orthorhombic InCuYTbC (space group Pmmm, No. 47), periodic 3/3 multilayer by SevenNet-0 (machine-learned potential) => volume per atom 20 Å3/atom
orthorhombic NiCuAg₂ (space group Cmm2, No. 35), periodic 2/2 multilayer by WC => volume per atom 14 Å3/atom
orthorhombic ordered Sc₀.₅In₀.₅N (space group Cmmm, No. 65), periodic 1/1 multilayer by GAM => volume per atom 16 Å3/atom
Fe2Ga (space group P-3m1) by r²SCAN => volume per atom 12 Å3/atom
monoclinic W₂MnMgO₈ (space group P2, No. 3), periodic 1/1 multilayer by r²SCAN+rVV10 (remark: not the ground state) => volume per atom 11 Å3/atom
tetragonal CuKC₂ (space group P4₂/mmc, No. 131) by r²SCAN => volume per atom 23 Å3/atom [observed: volume = 22.92 Å³/atom (diffraction)]
monoclinic Zn₄Mg₂S₄TeSe (space group Cm, No. 8) by GGA-PBEsol => volume per atom 22 Å3/atom
α-VIr (space group Cmmm) by PET-OMat-S (machine-learned potential) => volume per atom 14 Å3/atom [observed: volume = 13.67 Å³/atom (diffraction)]
trigonal Ir₆MoMn (space group P-3m1, No. 164), periodic 2/2 multilayer by GGA-PBEsol => volume per atom 14 Å3/atom
orthorhombic HfGe (space group Pnma, No. 62) by HSE => volume per atom 18 Å3/atom
orthorhombic PbSnO₂ (space group Pmm2, No. 25), periodic 3/3 multilayer by rev-vdW-DF2 => volume per atom 19 Å3/atom
orthorhombic TlF (space group Cmcm, No. 63) by r²SCAN+rVV10 => volume per atom 22 Å3/atom [observed: TlF (Pma2): volume = 21.63 Å³/atom (diffraction)]
tetragonal NiSiGe (space group P4/nmm, No. 129), periodic 1/1 multilayer by GGA-PBEsol => volume per atom 14 Å3/atom
trigonal InGaSeS (space group P3m1, No. 156) by SevenNet-0+D3(BJ) (machine-learned potential) => volume per atom 25 Å3/atom
rutile SnO2 (space group P42/mnm) by rigid-ion Morse (force field) => volume per atom 12 Å3/atom [observed: volume = 11.91 Å³/atom (diffraction)]
VSe2 (space group P-3m1) by r²SCAN+D3(BJ) (remark: doubtful) => volume per atom 20 Å3/atom
LiIn2AsS2 (space group I-4m2) by N12 => volume per atom 24 Å3/atom
BaSrMg2P2H2 (space group P3m1), 1 + 1 superlattice by PET-OMat-S (machine-learned potential) => volume per atom 20 Å3/atom
Hf4InGaC2 (space group R-3m), 2 + 2 superlattice by GGA-PBEsol => volume per atom 17 Å3/atom
TaAs (space group Pnma) by r²SCAN => volume per atom 18 Å3/atom
tetragonal Au₅Pt (space group P4/mmm, No. 123) by GGA-PBEsol => volume per atom 17 Å3/atom
hexagonal InKO₂ (space group P6₃/mmc, No. 194) by GGA-PBEsol => volume per atom 14 Å3/atom
tetragonal Cd₁₀AgCu (space group P4/mmm, No. 123), periodic 2/2 multilayer by r²SCAN => volume per atom 20 Å3/atom
tetragonal RhPtCa₂Si₂ (space group P-4m2, No. 115), periodic 1/1 multilayer by SG4 => volume per atom 19 Å3/atom
orthorhombic GaHg₂CuSe₂S₂ (space group Fmm2, No. 42), periodic 1/1 multilayer by GGA-PBEsol => volume per atom 23 Å3/atom
monoclinic Cu₆SrBaSi₂ (space group P2₁/m, No. 11), periodic 2/2 multilayer by HSE => volume per atom 19 Å3/atom
cubic Ga₂Ho (space group Fd-3m, No. 227) by BEEF-vdW (remark: doubtful: the cell isn't fully relaxed) => volume per atom 21 Å3/atom [observed: Ga2Ho (P6/mmm): volume = 20.51 Å³/atom (diffraction)]
W4BC (space group Pca21), 2 + 2 superlattice by GGA-PBEsol => volume per atom 13 Å3/atom
tetragonal AlZnY₂ (space group P4/mmm, No. 123) by r²SCAN => volume per atom 23 Å3/atom
Y4AlGaSn4 (space group Pmmm), 1 + 1 superlattice by GGA-PBEsol => volume per atom 25 Å3/atom
gamma-Ni by GGA-PBEsol => volume per atom 10 Å3/atom [observed: volume = 10.94 Å³/atom (diffraction)]
CsRb2Au3As2 (space group R-3m) by r²SCAN => volume per atom 31 Å3/atom